MgPbSe2 (P-3m1) was studied in PET-OMAD-S (machine-learned potential), where its V/N equals 24.5 Å³ per atom.

Within DFT-r2SCAN, Lu2CN2O2 (P63/mmc) is found to have a V/N of 13.1 Å³ per atom.

Within r2SCAN+rVV10, Sn$_{2}$Se$_{3}$ (#166) is found to have a V/N of 26.0 Å³ per atom.

Within DFT-r2SCAN, TiRh$_{5}$ (#65) (at p = 5 GPa) is found to have a V/N of 13.6 Å³ per atom.

Pd$_{7}$Au (#225) was studied in DFT-HSE06, where its V/N equals 15.3 Å³ per atom.

Within DFT-PBEsol, Nb$_{3}$CON (#44) is found to have a V/N of 11.5 Å³ per atom.

Within DFT-PBEsol, HfV2Mn (Immm) is found to have a V/N of 14.1 Å³ per atom.

Within rSCAN, Ti2WC2Si (P63mc) is found to have a V/N of 11.8 Å³ per atom.

Within DFT-PBEsol, WV$_{2}$Cr (#99) is found to have a V/N of 13.1 Å³ per atom.

Within PET-OMAD-S (machine-learned potential), KNa$_{2}$Au$_{3}$As$_{2}$ (#166) is found to have a V/N of 23.5 Å³ per atom.

Within r2SCAN+SOC, Al$_{7}$PSb$_{6}$ (#119) is found to have a V/N of 28.0 Å³ per atom.

Within rVV10, Ti$_{3}$TeSe (#63) is found to have a V/N of 21.3 Å³ per atom.

CaCu2SiSe4 (I-42m) was studied in r2SCAN+rVV10, where its V/N equals 22.6 Å³ per atom.

Within DFT-PBEsol, Zr$_{3}$NbSi$_{2}$C$_{2}$ (#156) is found to have a V/N of 15.2 Å³ per atom.

Within r2SCAN+rVV10, Hf2ReS3Te3 (P3m1) is found to have a V/N of 24.9 Å³ per atom.

Within DFT-HSE06, LaFe2C2 (I4/mmm) (+4.5% biaxial strain in the (001) plane) is found to have a V/N of 12.9 Å³ per atom.

MgY$_{2}$F$_{8}$ (#12) was studied in r2SCAN+D3(BJ)-ATM, where its V/N equals 12.8 Å³ per atom.

V$_{7}$Pt (#139) was studied in DFT-HSE06, where its V/N equals 13.1 Å³ per atom.

Li$_{2}$HfN$_{2}$ (#164) was studied in DFT-r2SCAN, where its V/N equals 9.8 Å³ per atom.

Ga$_{5}$N$_{2}$AsSb$_{2}$ (#8) was studied in DFT-HSE06, where its V/N equals 19.4 Å³ per atom.

In$_{2}$Ga$_{2}$AlAs$_{5}$ (#119) (-1.6% (001) biaxial strain) was studied in DFT-PBEsol, where its V/N equals 24.4 Å³ per atom.

Within DFT (LDA), MgCo$_{2}$B$_{2}$ (#139) is found to have a V/N of 9.3 Å³ per atom.

Within DFT-HSE06, BaCa$_{2}$SeO$_{6}$ (#148) (-1% (0001) biaxial strain) is found to have a V/N of 13.9 Å³ per atom.

TiNiSi$_{4}$ (#166) (-1.5% uniaxial strain parallel to [11-20]) was studied in DFT-HSE06, where its V/N equals 14.4 Å³ per atom.

CdWS$_{4}$ (#88) was studied in MACE-MPA-0 (machine-learned potential), where its V/N equals 32.5 Å³ per atom.

TiCuB (#63) (-2.25% (001) biaxial strain) was studied in DFT-r2SCAN, where its V/N equals 10.5 Å³ per atom.

MnPt$_{2}$ (#71) was studied in OFR2 (remark: not the ground state), where its V/N equals 14.6 Å³ per atom.

Within DFT-r2SCAN, Ga$_{3}$Al$_{2}$P$_{2}$Sb$_{3}$ (#160) is found to have a V/N of 25.3 Å³ per atom.

Within r2SCAN+SOC, VRuRhPt (#47) is found to have a V/N of 13.7 Å³ per atom.

Experiment gives HgSe (F-43m) a volume of 28.07 Å³/atom (diffraction). zinc-blende HgSe was studied in PET-OMat-S (machine-learned potential), where its V/N equals 30.8 Å³ per atom.

Within r2SCAN+SOC, V$_{2}$Sn (#139) is found to have a V/N of 15.7 Å³ per atom.

Y$_{3}$Ir$_{2}$Pd (#123) was studied in BLYP, where its V/N equals 21.5 Å³ per atom.